Simulation summary

formula & space group & system & measured & functional & remark & CBM depth below vacuum [eV] \\
\hline
ordered In$_{0.5}$Ga$_{0.5}$As (11$\bar{2}$0) & P3m1, No. 156 & 6.2 Å slab & - & r2SCAN meta-GGA & - & 4.34 \\
Hf$_2$ZrSeS$_5$ & - & 2D sheet & - & DFT (PBEsol) & - & 5.21 \\
CsO$_3$Cl (100) & Pmn2$_1$, No. 31 & 6.6 Å slab & - & DFT (PBE) & - & 1.12 \\
LiNbO3-type ZnSnO3 & R3c & (11-20) surface, 5.4 Å film & - & DFT (PBE) & - & 5.63 \\
LiF (110) & - & 4.3 Å slab & LiF (Fm-3m): electron affinity 1 eV (nanostructure, 15 nm nanocrystalline film on Si(001), not epitaxial, (e) & rSCAN & - & 0.83 \\
BiInSe$_3$ & R3m, No. 160 & 2D sheet, 2-layer stack & - & PBE+D3(BJ) & doubtful & 4.49 \\
BiSbSeS$_2$ & - & 2D sheet & - & HSE06 hybrid DFT & - & 5.01 \\
ordered In$_{0.5}$Al$_{0.5}$P$_{0.5}$As$_{0.5}$ (11$\bar{2}$0) & R3m, No. 160 & 8.1 Å slab & - & PBE+rVV10L & - & 4.06 \\
delafossite LaCuO$_2$ (11$\bar{2}$0) & - & 5.8 Å slab & - & DFT-LDA & - & 1.90 \\
Al3P2As & Imm2 & (100) surface, 11.8 Å film & - & DFT (PBE) & - & 4.40 \\
Bi3SbSe3Te3 & Pm & sheet, 2 layers & - & HSE06 hybrid DFT & - & 4.67 \\
BO2N & Pmm2 & sheet, 1 layer & - & PBE+D3(BJ) & doubtful & 7.16 \\
MnSeO$_3$ (100) & Pnma, No. 62 & 9.0 Å slab & - & HSE06 hybrid DFT & not the ground state & 3.28 \\
ordered LiGaSe$_{1.5}$S$_{0.5}$ (010) & Cm, No. 8 & 3.9 Å slab & - & PBE+D3 & - & 3.60 \\
orthorhombic MgSiN$_2$ (100) & Pna2$_1$, No. 33 & 10.6 Å slab & - & PBEsol+D3 & - & 2.42 \\
orthorhombic GeSe & - & 2D sheet, 4-layer stack & GeSe (Pnma): electron affinity 4.27 eV (ionisation energy less the band gap) & DFT-LDA & - & 4.00 \\